Simulation summary

Q: What does r2SCANh give for RaBa14Bi6In6UO42 (space group R-3)?
A: The total magnetic moment per atom is 0.0 Bohr magnetons per atom.

Q: What does r²SCAN give for Hf$_{6}$N (space group P$\bar{3}$1m)?
A: The calculated bandgap is 0.0 eV.

Q: What does r²SCAN give for NaSr$_{2}$S$_{2}$O$_{9}$H (space group P3$_{1}$21)?
A: The ρ is 3.48 g/cm^3, the energy relative to the most stable decomposition products is 47 meV/atom and the cohesive energy of the solid is 4.76 eV/atom.

Q: What does HSE give for TiO$_{2}$ (space group P6$_{2}$22)?
A: The calculated bandgap is 5.1 eV.
In the lab, TiO2 (tetragonal) shows a band gap of 3.05 eV.

Q: What does rev-vdW-DF2 give for MoTiTe (space group P4/nmm)?
A: The cell volume per atom is 20 Å³/atom.

Task: estimate the r2SCAN, with faces that a learned potential relaxed and DFT didn't result for ZnBa$_{2}$S$_{3}$ (space group Pnma).
Answer: E$_{form}$ of a 5 nm particle from MLFF-relaxed slabs not re-relaxed in DFT -1.825 eV/atom

Q: What does r2SCAN+rVV10 give for NaCa2MgCo3Si3 (space group P4/nmm)?
A: The formation energy per atom is -0.4 eV/atom.

Q: What does r2SCAN+rVV10 give for Al$_{17}$ZnTiAs$_{19}$ (space group P1)?
A: The total magnetic moment per atom is 0.0 Bohr magnetons per atom.

Task: estimate the r²SCAN result for a neutral Pt vacancy in L12 FePt3 (space group Pm-3m).
Answer: net moment change per monovacancy (ΔM$_{vac}$) 0.21 μ_B

Task: estimate the r²SCAN result for the (10$\bar{1}$0) face of CuLa$_{3}$SiS$_{7}$ (space group P6$_{3}$).
Answer: E$_{surf}$ 0.7 J/m^2

Task: estimate the GGA-PBEsol result for MgGeO$_{3}$ (space group C2/m).
Answer: calculated bandgap 2.8 eV
Measurements on MgGeO3 (Pbca) find an optical gap of 5.68 eV (polycrystal, 295 K, diffuse reflectance).

Task: estimate the r²SCAN result for the (1 0 0) face of Na$_{2}$Sr$_{2}$O$_{6}$ (space group I2$_{1}$3) (remark: may be polar).
Answer: E$_{surf}$ 0.7 J/m^2

Task: estimate the r2SCAN+rVV10 result for GaC$_{2}$H$_{6}$TeBr (space group P1).
Answer: ρ 3.13 g/cm^3, energy relative to the most stable decomposition products 24 meV/atom and cohesive energy of the solid 3.64 eV/atom

Task: estimate the r2SCAN+rVV10 result for rock-salt CaSe (space group Fm-3m).
Answer: compression modulus 54 GPa
Measurements on CaSe (Fm-3m) find a bulk modulus of 51 GPa.

Q: What does r²SCAN give for Tm$_{2}$LiPS$_{2}$ (space group P$\bar{3}$m1)?
A: The compression modulus is 63 GPa.

Q: What does r²SCAN give for Li2Ti3Si3C (space group P63/mcm)?
A: The cell volume per atom is 13 Å³/atom.

Q: What does RPA on RPBE's orbitals, for r2SCAN's lowest face give for Ni6SnSb (space group Pmm2)?
A: The surface energy γ (RPA) is 1.43 J/m^2.

Q: What does r2SCAN+rVV10 give for LiZnN (space group F-43m)?
A: The ρ is 5.03 g/cm^3, the energy relative to the most stable decomposition products is -100 meV/atom and the cohesive energy of the solid is 3.12 eV/atom.
In the lab, it shows a density of 4.61 g/cm³ (antifluorite type).

Q: What does r²SCAN give for the (101) surface of Tc2P (space group Pnma)?
A: The E$_{surf}$ is 2.0 J/m^2.

Task: estimate the r²SCAN result for InRu$_{2}$Cr$_{3}$Ge (space group P4/nmm).
Answer: calculated bandgap 0.0 eV

Task: estimate the r2SCAN+rVV10 result for TaGaIn$_{3}$Ni$_{8}$Te$_{8}$ (space group P6$_{3}$/mmc).
Answer: compression modulus 81 GPa

Task: estimate the HSE result for SnMgLi$_{2}$Se$_{4}$ (space group P2/m).
Answer: calculated bandgap 0.5 eV
When SnMgLi2Se4 (orthorhombic) is measured, the band gap is 2.62 eV.

Q: What does r2SCAN+U give for KAg23YNi7F48 (space group P-1)?
A: The formation energy per atom is -1.7 eV/atom.

Q: What does r²SCAN give for Ag2Sc2ZrO6 (space group C2/m)?
A: The ρ is 4.88 g/cm^3 and the cohesive energy of the solid is 6.05 eV/atom.

Task: estimate the r2SCAN+rVV10 result for ordered Cs$_{2}$Mg$_{0.5}$Cd$_{2.5}$TeS$_{3}$ (space group P2$_{1}$).
Answer: compression modulus 25 GPa

Task: estimate the GGA-PBEsol result for the (11$\bar{2}$0) face of Al$_{2}$Ga$_{4}$Ir$_{2}$Co$_{3}$ (space group P$\bar{3}$m1) (no spin).
Answer: E$_{surf}$ 1.8 J/m^2

Q: What does GGA-PBEsol give for NbKO$_{3}$ (space group C2/c)?
A: The calculated lowest direct bandgap is 3.56 eV.

Q: What does r2SCAN+rVV10 give for Mo$_{3}$InS$_{3}$ (space group P6$_{3}$/m)?
A: The cell volume per atom is 20 Å³/atom.

Task: estimate the r²SCAN result for HfScN$_{2}$ (space group P4/mmm).
Answer: ρ 9.14 g/cm^3, energy relative to the most stable decomposition products -5 meV/atom, cohesive energy of the solid 7.10 eV/atom and N(E$_{F}$) 0.21 per eV per atom

Task: estimate the r2SCAN+rVV10 result for the neutral Ag vacancy (VAg) in BiAgK$_{4}$Te (space group R3m).
Answer: net moment change per monovacancy (ΔM$_{vac}$) 0.87 μ_B

Q: What does r²SCAN give for Al16P8I13Br11 (space group P1)?
A: The ρ is 3.62 g/cm^3, the energy relative to the most stable decomposition products is 50 meV/atom and the cohesive energy of the solid is 3.27 eV/atom.

Task: estimate the r²SCAN result for Ti$_{3}$Sc$_{2}$B$_{2}$C$_{4}$ (space group P6$_{3}$/mmc).
Answer: ρ 4.34 g/cm^3, energy relative to the most stable decomposition products 43 meV/atom, cohesive energy of the solid 6.76 eV/atom and N(E$_{F}$) 0.23 per eV per atom